Computed values

cubic NaClO3 | HSE06 | computed minimum direct band gap 7.70 eV
MoPt2-type VPt2 in Immm | BLYP | V spin moment 0.00 Bohr magnetons
Li2In2GeS6 in Cc, at the r2SCAN geometry | evGW0 | computed band gap 3.97 eV; vs lab value: band gap 3.45 eV
WOCl4 in I4 | revTPSS (remark: it relaxed far from the starting structure) | volume 36.5 Å^3/atom; vs lab value: volume 23.94 Å³/atom (diffraction)
LiBO2 in P21/c | HSE06 | computed band gap 7.10 eV; vs lab value: optical gap 7.56 eV (vacuum-UV transmission cutoff)
rutile-type CoF2 | GGA-PBE | Co spin moment 2.52 Bohr magnetons; vs lab value: ordered moment 2.57 μB (for Co, at a low temperature)
cubic spinel ZnGa2O4 | BEEF-vdW | lattice parameter a 8.485 Å; vs lab value: a = 8.328 Å (spinel)
filled skutterudite CeFe4P12 in Im-3 | BEEF-vdW | formation energy from the elements -0.59 eV per atom
Cu2CoSnS4 in I-42m | vdW-DF3-opt2 (remark: without LO-TO splitting) | top zone-centre optical mode 323 cm-1
Na2IrO3 in C2/m | vdW-DF-cx (remark: without LO-TO splitting) | top zone-centre optical mode 538 cm-1
Cu3SbSe4 in I-42m | GGA-PBE | formation energy from the elements -0.18 eV per atom; vs lab value: formation enthalpy -178.6 kJ/mol, or -0.2314 eV/atom (298 K, EMF)
α-MnMoO4 | r2SCAN+rVV10 (remark: in its own antiferromagnetic order) | total magnetic moment per atom 0.00 μ_B/atom